formula	space group	functional	result	experiment
Hf$_{2}$Mo$_{3}$N$_{6}$W	P3m1, no. 156	DFT (r2SCAN)	lattice constant a 2.913 Å; cell parameter along the c axis 17.28 Å; density ρ 11.94 g/cm3; average nearest-neighbor distance 2.201 Å; shortest N–X distance (X in the first shell) 2.175 Å; distance from nitrogen to the furthest atom in its first coordination sphere 2.266 Å	-
K$_{2}$MnS$_{2}$	Ibam, no. 72	DFT-PBEsol	lattice constant a 6.787 Å; b-axis lattice constant 12.51 Å; cell parameter along the c axis 6.174 Å; density ρ 2.499 g/cm3; average nearest-neighbor distance 2.698 Å; shortest S–X distance (X in the first shell) 2.405 Å	a = 6.932, b = 12.636, c = 6.179 Å (diffraction, on the paper's own axes)